First-principles data

AlIn2Ga3Sb6 (space group P31m) was studied in r²SCAN, where its cell volume per atom equals 31.0 Å^3/atom.
silicon monophosphide (space group #12) was studied in HSE06@PBE, where its calculated band gap equals 1.50 eV. As measured, SiP (Cmc21) has a band gap of 1.71 eV.
A (11-20)-oriented slab of titanium monosulphide (about 11 Å thick, with Te for the outermost S) was studied in GGA-PBEsol, where its mean NN distance equals 2.469 Å, its thickness d from the bottommost to the topmost atom equals 10.89 Å and its minimum distance d_min from a substitution site to any atom in the rest of the slab equals 2.773 Å.
NaScSTe (space group R3m) was studied in PET-OMAD-S (machine-learned potential) (remark: without LO-TO splitting), where its maximum zone-center phonon frequency (no LO-TO splitting) equals 294 cm⁻¹.